Simulation summary

We ran DFT (PBEsol) on FeCoSi (space group Pnma) (+2.4% biaxial strain in the (010) plane) and found that its magnetic moment is 0.66 μB/atom.

We ran DFT (PBEsol) on Pb2STe (space group C2/m) and found that its bulk modulus is 50 GPa.

We ran DFT (PBEsol) on La2Ir3GaSi4 (space group P-4m2) (at 1.5 GPa) and found that its density of states within about 0.2 eV of the Fermi level is 0.634 states/eV per atom.

We ran mBEEF on TiRuSi (space group Pnma) (+1% uniaxial strain along [010]) (remark: doubtful: the average over energy may be far from the value at the Fermi level itself, and can even change the other way) and found that its density of states within about 0.4 eV of the Fermi level is 0.426 states/eV per atom.

We ran rev-vdW-DF2 on Hf2TiTe6 (space group C2/m) (+1% biaxial strain in the (100) plane) and found that its calculated band gap is 0.00 eV.

When Mn3B (space group Pnma) is calculated with DFT (PBEsol), the volume is 9.2 Å³/atom.

We ran DFT (PBEsol) on La2YBiO4Te2 (space group Amm2) (-2% uniaxial strain along [010]) and found that its hole mass (harmonic mean over directions) is 0.577 m_e, its energy relative to the unstrained cell is 3.499 meV/atom and its uniaxial stress, positive in tension is -2.702 GPa.

We ran SevenNet-l3i5 (machine-learned potential) on MnCoP (space group P-62m) (on the lattice of MnRhP) and found that its shear modulus (Hill average) is 57.82 GPa, its Young's modulus (Hill average) is 147.4 GPa, its elastic constant C11 is 169.9 GPa, its elastic constant C12 is 51.05 GPa, its elastic constant C13 is 81.26 GPa and its elastic constant C33 is 239.2 GPa.

When Hf4InGe (space group Cmmm) is calculated with hybrid DFT (HSE06), the density of states within about 0.2 eV of the Fermi level is 0.379 states/eV per atom.

We ran hybrid DFT (HSE06) on NiAs-type BaO (space group P63/mmc) (at 12 GPa) and found that its calculated band gap is 3.73 eV. When BaO (NaCl structure, Fm-3m) at ambient pressure is measured, the band gap is 3.98 eV (2 K, direct, at X).

When C6H3Cl3 (space group C2/c) is calculated with r2SCAN+rVV10, the electron effective mass is 3.33 m_e.

We ran PET-OMat-S (machine-learned potential) on CaSc2In4 (space group I4/mmm) (remark: without LO-TO splitting) and found that its highest zone-center phonon is 239 cm-1.

When LuCuSb2 (space group P4/nmm) is calculated with r2SCAN+SOC, the volume is 21.9 Å³/atom.

We ran rev-vdW-DF2 on WSe2 (space group P-6m2) (at 4 GPa) and found that its hole mass (harmonic mean over directions) is 1.130 m_e. Experiment gives WSe2 (monolayer, P63/mmc) a hole mass of 0.45 m_e (monolayer, temperature dependence of Shubnikov-de Haas oscillation amplitude).

When In2SiSTe2 (space group P3m1) is calculated with DFT (r2SCAN) (remark: doubtful), the lattice constant c is 11.16 Å.

We ran MS2 on 4H-SiC (space group P63mc) and found that its hole mass (harmonic mean over directions) is 0.619 m_e. In the lab, it shows a hole mass of 1 m_e (4H, density-of-states).

We ran mBEEF on Cs2TlBr3 (space group Immm) and found that its formation energy is -1.74 eV/atom.

When HgCl2 (space group Fm-3m) is calculated with r2SCAN+D4 (remark: doubtful: it includes the strain energy of another functional's geometry), the formation energy is -0.56 eV/atom. Experimentally, HgCl2 (Pnma) has a formation enthalpy of -230.1 kJ/mol (298.15 K).

When Ta3TiO8 (space group I-42m) is calculated with hybrid DFT (HSE06) (remark: doubtful), the calculated band gap is 0.92 eV.

When C4Si (space group R3m) is calculated with DFT (r2SCAN), the electron effective mass is 0.43 m_e.

We ran DD-PBE0 on MoSe2 (space group P-6m2) (at 2 GPa) and found that its calculated band gap is 1.16 eV. In the lab, MoSe2 (P63/mmc) at ambient pressure shows a band gap of 1.06 eV (single crystal, indirect, photocurrent spectroscopy).

When Sr2TeSe2 (space group I4/mmm) (at 1 GPa) is calculated with WC, the calculated band gap is 0.66 eV.

When Ag6CdGe (space group P4/mmm) is calculated with hybrid DFT (HSE06) (remark: doubtful: the cells may differ in a second way, such as a distortion that only some of them made, so their differences needn't come from the stated change), the bulk modulus is 84 GPa.

When SrPdCl6 (space group R-3m) is calculated with PET-MAD-S 1.6 (machine-learned potential) (remark: doubtful: it relaxed to a cell whose proportions differ from the given one's by over 8%), the bulk modulus is 12 GPa.